[HSEsol] ZnTe (space group F-43m): computed band gap = 1.90 eV; vs observed: band gap 2.25 eV (sphalerite, at Γ)
[rev-vdW-DF2] Pt3 S1 Se5 (space group Cm, No. 8), substitutional P on the Se site (site 5 of 5), substitution level 1/15: substitution energy E_sub = 0.22 eV
[r2SCAN] chalcopyrite CuInSe2 (space group I-42d, No. 122), neutral interstitial In, 32-atom supercell, elemental reference states (remark: doubtful: it includes the strain energy of another functional's geometry): defect formation energy = 2.91 eV
[PBE] zinc-blende AlSb, neutral Sb-site vacancy, 32-atom host supercell (remark: doubtful): M_tot per cell = 0.331 μ_B, largest local spin magnetic moment μ_spin = 0.014 μ_B
[r2SCAN+D3(BJ)] stibnite Sb2S3 (space group Pnma, No. 62), nanosheet, 1-layer: ionisation energy = 5.62 eV
[PBE] chalcopyrite CdGeP2 (space group I-42d): volume per atom = 23.1 Å3/atom; vs observed: volume 22.15 Å³/atom (diffraction)
[LAK] Ge2 Pb1 Si1 (space group P3m1, No. 156), neutral Pb-site vacancy (next to 3 Ge and 1 Si), 32-atom host supercell (remark: doubtful): DOS within ~0.4 eV of E_F = 0.236 states/eV per atom
[r2SCAN] ordered Sn0.5Ge0.25Si0.25(11-20) surface (space group R3m, No. 160), 8.5 Å thick hydrogen-passivated film: conduction band minimum below the vacuum level = 3.66 eV